Simulation summary

Calculations on PbIn₂I₆ [R3] with DSH yield a calculated energy gap of 2.00 eV.

With PBEsol, we obtain for rock-salt PbSe [Fm-3m] a volume of 28.4 Å3/atom. Experimentally, it has a volume of 28.71 Å³/atom (diffraction).